Q: What does DFT-PBE give for rhombohedral ScGaAl2O6 (space group R3, #146)?
A: The cell parameter a is 5.088 angstrom, the lattice parameter c is 13.53 angstrom, the density ρ is 4.347 g/cm³, the mean nearest-neighbour distance is 1.937 angstrom and the mean separation ⟨d⟩ between aluminum and its 6 closest neighbors is 1.946 angstrom.

Task: estimate the DFT-r2SCAN result for rhombohedral InGa3AlP5 (space group R3m, #160).
Answer: cell parameter a 3.919 angstrom and lattice parameter c 48.19 angstrom

Task: estimate the DFT-PBE result for an O_N center (site 3 of 3) in rhombohedral HfZr4N5 (space group R-3m, #166) (20% O).
Answer: cell parameter a 3.238 angstrom, lattice parameter c 39.88 angstrom, average distance from the impurity site to the 6 nearest atoms 2.351 angstrom and atomic volume change ΔΩ/Ω0 0.185 %

Q: What does DFT-PBEsol give for monoclinic Ge2STe (space group Cm, #8)?
A: The cell parameter a is 7.100 angstrom, the b-axis lattice constant is 3.976 angstrom, the lattice parameter c is 6.798 angstrom, the density ρ is 5.594 g/cm³, the mean nearest-neighbour distance is 2.594 angstrom and the conventional unit cell angle β is 109.4 degrees.

Task: estimate the DFT-PBEsol result for tetragonal perovskite SrRuO3 (space group I4/mcm, #140).
Answer: cell parameter a 5.489 angstrom, lattice parameter c 7.910 angstrom, density ρ 6.597 g/cm³, mean nearest-neighbour distance 2.086 angstrom and mean separation ⟨d⟩ between strontium and its 12 closest neighbors 2.770 angstrom
Measurements on SrRuO3 (orthorhombic, Pnma) find a density of 6.484 g/cm³.

Task: estimate the DFT-PBEsol result for B2 TiOs.
Answer: cell parameter a 3.061 angstrom
In the lab, it shows a = 3.07 Å (CsCl type).

Task: estimate the PBE+D3(BJ) result for tetragonal BaSnF4.
Answer: cell parameter a 4.404 angstrom, density ρ 5.223 g/cm³ and mean nearest-neighbour distance 2.347 angstrom
Measurements on it find a = 4.354, c = 11.251 Å (synchrotron powder XRD) and a density of 5.15 g/cm³ (tetragonal, X-ray density).

Task: estimate the DFT (LDA) result for tetragonal HfTiN2 (space group P4/mmm, #123).
Answer: cell parameter a 3.072 angstrom, lattice parameter c 4.342 angstrom, density ρ 10.31 g/cm³, mean nearest-neighbour distance 2.171 angstrom and shortest interatomic distance 2.171 angstrom